First-principles data

* cubic Laves phase erbium dialuminide, ε_biax = +0.8% in the (001) plane: PBEsol magnetic moment per atom 0.83 μB per atom [experiment: unstrained ErAl2 (Fd-3m): saturation moment per atom 2.35 μB]
* BaCaHN (space group P6_3mc, no. 186), [0001] axis strained uniaxially by -1.2%: r2SCAN CBM effective mass 2.54 mₑ
* TaCo (space group P4/nmm): r²SCAN+rVV10 D(E) averaged from about 0.2 eV below to about 0.2 eV above E_F 0.744 states/eV per atom, average electron speed at the Fermi level 3.202 10⁵ m/s, near-E_F spin polarization -37.58 %, largest atomic spin magnetic moment 1.528 μ_B
* Ca6SSe4Te (space group C2/m, no. 12): PET-MAD-S 1.6 (machine-learned potential) enthalpy of formation -2.27 eV/atom
* CGaMo2 (space group R3m, no. 160): RPA@r²SCAN enthalpy of formation -0.15 eV/atom
* FeNb8 (space group Fmmm, no. 69): MACE-MPA-0 (machine-learned potential) enthalpy of formation 0.00 eV/atom
* Ba2CuFeO3S (space group P4/nmm, no. 129), ε_biax = -2.4% in the (100) plane: PBEsol atomic volume 15.5 Å³/atom
* CdPb4SSe4 (space group I4/m, no. 87): r2SCAN enthalpy of formation -0.66 eV/atom
* Ti6C2O (space group P42/mnm): PBEsol lowest zone-centre optic mode frequency (negative when imaginary) 88.40 1/cm
* Ag2MgO4Si (space group I-4, no. 82), under 2 GPa pressure: HSE06 change in cell volume -1.776 %
* Li3N (lithium nitride) (space group P6/mmm, no. 191), ε_biax = -2% in the (0001) plane: PET-OMAD-S (machine-learned potential) E(ε) − E(0) 4.499 meV per atom, ⟨σ_∥⟩ (tension positive) -3.505 GPa
* AgAuRh8 (space group P2/m, no. 10): HSE03 calculated band gap 0.00 eV
* Al2BaO6Ti (space group R-3, no. 148): HLE16 (remark: doubtful) CBM effective mass 3.21 mₑ
* Al4Ni5W (space group P4/mmm, no. 123), ε_biax = +3% in the (001) plane: r2SCAN (remark: doubtful) E(ε) − E(0) 14.18 meV per atom
* Fe4Pt4Ni (space group I4/mmm), at 16 GPa: HSE06 atomic volume 13.0 Å³/atom
* C29H23OP (space group Cc, no. 9), under 0.5 GPa pressure: HSE06+D3(BJ) (remark: doubtful: the cell isn't fully relaxed) atomic volume 9.6 Å³/atom [experiment: C29H23OP (Cc) at ambient pressure: volume 10.57 Å³/atom (273 K, diffraction)]